Computed values

| Formula | Symmetry | Case | Method | Remark | Ionization potential [eV] | expt. |
|---|---|---|---|---|---|---|
| zinc-blende indium nitride | - | (110) slab, 10.6 Å slab | DFT-HSE06 | - | 5.8 | - |
| aluminum antimonide | - | (110) slab, 17.6 Å slab | DFT (LDA) | - | 5.0 | ionisation energy 5.15 eV (single crystal, (110) face, photoelectric threshold) |
| AlGaTe2 | - | zinc at the gallium position in a sheet, biaxial ε∥ = -0.8%, doping level 1 in 9 | HSEsol | doubtful | 5.6 | - |
| BaSe2 | C2/c | (010) surface, 4.8 Å film | r2SCAN+D3(BJ) | - | 5.5 | - |
| Li2FCl | P3m1, No. 156 | (11-20) slab, 7.1 Å slab | optB88-vdW | - | 7.4 | - |
| SnSiO4 | P-42_1m, No. 113 | (100) slab, 8.9 Å slab | DFT-PBEsol | - | 7.4 | - |
| TiGeO4 | P-42_1m, No. 113 | (001) slab, 17.6 Å slab | DFT-HSE06 | - | 6.9 | - |
| ScAlN2 | Pna21 | (010) surface, 6.8 Å film | DFT-PBEsol | - | 4.5 | - |
| zirconium diselenide | P2_1/c, No. 14 | (100) slab, 12.8 Å slab | DFT-HSE06 | - | 6.0 | ZrSe2 (P-3m1): ionisation energy 6.12 eV (single crystal, (001) face, photoemission) |
| tin dioxide | P3_221, No. 154 | (0001) slab, 6.4 Å slab | HSE06@PBE | - | 9.3 | SnO2 (P42/mnm): ionisation energy 8.6 eV |
| SnHfO4 | Cmmm, No. 65 | (010) slab, 13.6 Å slab | DFT-PBEsol | - | 7.4 | - |
| anatase HfO2 | I41/amd | (100) surface, 6.0 Å film | DFT-r2SCAN | - | 6.7 | - |
| calcium nitride hydride | P-3m1, No. 164 | (11-20) slab, 3.5 Å slab | PBEsol+D3 | - | 1.5 | - |
| magnesium metasilicate | R3c, No. 161 | (11-20) slab, 7.3 Å slab | DFT-PBEsol | - | 6.6 | - |
| GaAlN2 | P3m1 | (11-20) surface, 6.3 Å film | vdW-DF | - | 5.9 | - |
| BiSbTe3 | P2/m, No. 10 | free-standing 2D crystal, 2-layer slab | DFT (LDA) | - | 5.1 | - |
| w-BN | P63mc | (10-10) surface, 13.2 Å film | WC | - | 6.5 | - |
| WSTe | P-3m1 | sheet, 1 layer | HSE06@PBE | doubtful | 6.0 | - |
| Zn4CdSe5 | I-4m2, No. 119 | (100) slab, 4.1 Å slab | DFT-PBE | - | 5.7 | - |
| lithium hydroxide | - | neutral oxygen vacancy in a sheet, 24-atom supercell | HSE03 | doubtful | 5.7 | - |
| AlTaO4 | I-4m2 | (100) surface, 3.8 Å film | HSE06@PBE | - | 8.9 | - |
| InGaO3 | R-3 | (0001) surface, 4.7 Å film | DFT (LDA) | - | 5.6 | - |
| zinc silicon nitride | R-3m, No. 166 | (11-20) slab, 5.6 Å slab | DFT-PBEsol | - | 5.4 | - |
| YOI | P4/nmm | sheet, 3 layers | HSE06@PBE | - | 6.9 | - |
| Al2AsBi | P3m1, No. 156 | (11-20) slab, 8.5 Å slab | DFT-PBEsol | - | 4.8 | - |
| ZrHfS4 | P2/m, No. 10 | free-standing 2D crystal, 1 ML | DFT (LDA) | - | 6.3 | - |
| Zn2Li3SbO6 | C2/m, No. 12 | (010) slab, 9.0 Å slab | DFT (LDA) | - | 6.0 | - |
| zirconium titanate | I-4m2, No. 119 | (100) slab, 5.8 Å slab | LDA+U | - | 6.7 | - |
| HgCd3Te4 | Cm, No. 8 | (010) slab, 4.6 Å slab | DFT (LDA) | - | 5.6 | - |
| Ga3P3H2 | R3m | sheet, 1 layer | optB88-vdW | doubtful | 3.8 | - |
| ZnCdS2 | P3m1, No. 156 | (11-20) slab, 5.9 Å slab | RPBE | - | 6.0 | - |
| zinc metatitanate | Pna2_1, No. 33 | (010) slab, 5.1 Å slab | PBE+U | - | 6.4 | - |